Calculated properties

Formula & Space group & Functional & Result & measured \\
\hline
BiInS2Cl2 & P21/m & DFT (r2SCAN) & splitting between the top two valence bands at the VBM 0.28 eV; smallest splitting between the lowest and next conduction bands near the conduction band minimum 0.42 eV; minimum splitting between the top two valence bands near the VBM 0.05 eV; limited electron density-of-states effective mass (r2SCAN) 0.43 m_e & - \\
monoclinic InGaO3 & - & r2SCAN+rVV10 & frequency of the lowest-lying optical mode 70 1/cm; highest optical phonon frequency for q → 0 including the nonanalytic term 782 1/cm; total width of the hyperbolic bands 427 1/cm & - \\
zircon-type ScAsO4 & I41/amd & hybrid DFT (HSE06) & calculated minimum direct energy gap 6.09 eV; density 4.42 g/cm3; energy relative to the most stable decomposition products -114 meV per atom & - \\
ordered NbSBr0.5Cl0.5 & P3m1 & vdW-DF-cx & net spin moment 0.00 μB/atom & - \\
TaTcSb & F-43m & DFT (r2SCAN) & formation energy from the elements -0.05 eV atom⁻¹ & - \\
InSn2Br5 & I4/mcm & optB86b-vdW & net spin moment 0.00 μB/atom & - \\
CaCdIn6 & Fm-3m & DFT (PBEsol) & density 7.06 g/cm3; electronic density of states at the Fermi level N(EF) 0.47 per eV per atom & - \\
rock-salt scandium monoselenide & - & DFT (r2SCAN) & ħω_p (r²SCAN) 6.01 eV; r2SCAN square-wire resistivity ρ (w = 8 nm, T = 300 K) 72.3 micro-ohm cm; r2SCAN electron-phonon resistivity at 77 K in the Ziman approximation 14.24 micro-ohm cm; r2SCAN phonon-limited TCR at 300 K 0.34 % per K; Drude relaxation time at 300 K (r2SCAN) 2.1 fs; resistivity ratio of the least conductive to the most conductive direction at the r2SCAN level 1 & - \\
NaLi4AuO4 & C2/m & r2SCAN+rVV10 & calculated minimum direct energy gap 2.11 eV & - \\
AcSbTe & P4/nmm & r2SCAN+rVV10 & formation energy from the elements -1.49 eV atom⁻¹ & - \\
PtAu2Al6 & Immm & DFT (r2SCAN) & formation energy from the elements -0.66 eV atom⁻¹ & - \\
Ta2HSe4 & R3m & DFT (r2SCAN) & density 7.97 g/cm3; energy relative to the most stable decomposition products 1 meV per atom; cohesive energy of the solid 4.94 eV atom⁻¹; electronic density of states at the Fermi level N(EF) 0.20 per eV per atom & - \\
gold(I) chloride & I41/amd & DFT (r2SCAN) & electron density-of-states effective mass 0.20 m_e; electron effective mass in the lightest direction 0.19 m_e; m*e along the heaviest axis 0.21 m_e; splitting between the lowest and next conduction bands at the conduction band minimum 0.27 eV; valence-band DOS effective mass 0.88 m_e; hole effective mass in the lightest direction 0.23 m_e & - \\
Ra3Ho4O9 & R32 & DFT (r2SCAN) & volume 17.2 Å^3/atom & - \\
rock-salt CaO & Fm-3m & DFT (r2SCAN) & optical dielectric constant 3.52; frequency of the lowest-lying optical mode 284 1/cm; highest optical phonon frequency for q → 0 including the nonanalytic term 566 1/cm; polar coupling factor 1/ε(∞) − 1/ε(0) 0.213 & electronic permittivity = 3.27 \\
Li5Pb6 & Immm & r2SCAN+rVV10 & density 8.43 g/cm3; energy relative to the most stable decomposition products 22 meV per atom; cohesive energy of the solid 2.69 eV atom⁻¹; electronic density of states at the Fermi level N(EF) 0.34 per eV per atom & - \\